Calculated properties

BEEF-vdW run on Ga₂Ba₃Si₄ (C2/m), Sn_Ga defect, 1 in 6 finished: density of states N(E) averaged over approximately EF ± 0.4 eV = 0.439 states/eV per atom
GGA-PBEsol run on bismuth indate (BiInO₃) (Pnma), (001) face, 8.4 Å film finished: conduction band minimum below the vacuum level = 3.02 eV
HSE12s run on Pt4Cu2Al9 (P3m1) finished: density of states N(E) averaged over approximately EF ± 0.4 eV = 0.171 states/eV per atom
HSE run on CuNiLaCa(110) surface (Amm2), 8.5 Å film finished: WF = 2.91 eV
r²SCAN run on YPdBC (P4/nmm), neutral B-on-C antisite, 32-atom cell finished: density of states N(E) averaged over approximately EF ± 0.4 eV = 0.200 states/eV per atom
AM05 run on Ti8Nb2C7N (Cc), far pair finished: density of states N(E) averaged over approximately EF ± 0.4 eV = 0.385 states/eV per atom
EAM (force field) run on Al₅CuPtAg (Cmcm) finished: isotropic shear modulus μ (Hill approximation) = 42.94 GPa, Young's modulus (Voigt–Reuss–Hill average) = 112.9 GPa, highest Γ-point phonon frequency of the simulation cell = 318.5 cm⁻¹, mixing energy relative to Ag₂CuAl₅ and Pt₂CuAl₅ in the Cmmm structure = 52.55 meV/atom, Poisson's ratio νH in the Hill approximation = 0.315, longitudinal wave velocity of the polycrystalline aggregate = 4.876 km s⁻¹
r²SCAN run on NbAu2 (P6/mmm) finished: unit-cell edge length a = 4.662 Å, unit cell dimension c = 2.743 Å, density = 15.65 g cm⁻³, mean nearest-neighbor separation = 2.709 Å, shortest interatomic distance = 2.692 Å; vs experiment: a = 4.63, c = 2.73 Å (diffraction)
PET-OMat-S (machine-learned potential) run on SnSr₂F₈ (C2/m), Nb_Sn defect, 1 in 4 finished: substitution energy E_sub = -2.39 eV
HSEsol run on Hf2NbCN2 (I4mm), (100) surface, 9.5 Å film finished: theoretical energy gap = 0.00 eV
MS2 run on K2NaNbSe4 (I-42m), (001) surface, 10.9 Å film finished: IP = 5.42 eV
r2SCAN+rVV10 run on Ge₂Bi₂STe₄ (R3m), neutral S_Te defect (next to 3 Bi), 36-atom cell, from the pure elements finished: formation enthalpy = -0.23 eV